DFT results

## Cd2HgSeTe2 in P3m1, (11-20) surface, 6.8 Å film
HSEsol results
theoretical E_g: 1.89 eV

## 1T-SnSe2, nanosheet, 4 layers
HSE06@PBE results
theoretical E_g: 1.15 eV
lab value: bulk SnSe2 (P-3m1): band gap = 1.02 eV

## Sc4AlGaN6 in C2/m, (010) facet, 13.8 Å film
r2SCAN0 results
theoretical E_g: 2.62 eV

## α-HfNCl, nanosheet, 2 layers
optB88-vdW results
theoretical E_g: 2.34 eV
lab value: bulk HfNCl (β, R-3m): band gap = 3.5 eV (indirect, approximate)

## Pb2SnS2Te in P3m1, (11-20) facet, 4.3 Å film
PBEsol results
theoretical E_g: 1.29 eV

## corundum-type In2O3, (0001) facet, 7.4 Å film
HSE06@PBE results
theoretical E_g: 2.96 eV
lab value: bulk In2O3 (corundum type, R-3c): band gap = 3.0 eV (approximate)

## In2GaSe2S, nanosheet
PBE+D3 results
theoretical E_g: 1.52 eV

## Mg2SnSiN4 in I-4
HSE06 results
theoretical E_g: 3.43 eV

## CoNiAl2 in P4/mmm, (110) facet, 4.1 Å film
LDA results
theoretical E_g: 0.00 eV

## Li4SiGeO6 in Cm, (010) facet, 4.7 Å film
HSE06@PBE results
theoretical E_g: 5.76 eV

## MgZr3 in Pm-3m
PBE results
theoretical E_g: 0.00 eV

## vacancy-ordered double perovskite Rb2TeCl6 in Fm-3m, (111) surface, 12.2 Å film
LDA results
theoretical E_g: 2.53 eV
lab value: bulk Rb2TeCl6 (Fm-3m): optical gap = 2.38 eV (300 K, diffuse reflectance)

## MoGe2, (001) surface slab, about 8 Å thick, with As for the outermost Ge
PBE results
theoretical E_g: 0.00 eV

## BiSbSe3 in Cm
PBE+D3(BJ) results
theoretical E_g: 0.21 eV

## CSi7 in Pm
GFN1-xTB (tight binding) results
theoretical E_g: 0.19 eV

## GeO2 in C2221
HSE06@PBE results
theoretical E_g: 5.33 eV
lab value: GeO2 (rutile, P42/mnm): band gap = 4.68 eV (10 K, optical absorption)

## Cd3SeTe2 in I-4m2, (100) surface, 9.0 Å film
HSE06 results
theoretical E_g: 2.14 eV

## hexagonal LaCl3
r2SCAN+D3(BJ)-ATM results
theoretical E_g: 4.39 eV
lab value: optical gap = 6.53 eV (10 K, luminescence excitation spectrum)

## ZrPtS2Se2 in Pm, nanosheet, 2 layers
PBE0@PBE results
theoretical E_g: 1.61 eV

## Bi3SbTe6 in Cm
HSE06@PBE results
theoretical E_g: 0.43 eV

## Cd2ZnSSe2 in I-4m2, (100) surface, 4.2 Å film
r²SCAN results
theoretical E_g: 2.37 eV

## SnPt2Se6 in C2/m, sheet, 2 layers
PBE+D3(BJ) results
theoretical E_g: 0.76 eV

## Ag2IBr in P4/nmm, (100) facet, 4.3 Å film
PBE results
theoretical E_g: 1.97 eV

## YSc3In2P6 in C2/m
PBEsol results
theoretical E_g: 0.00 eV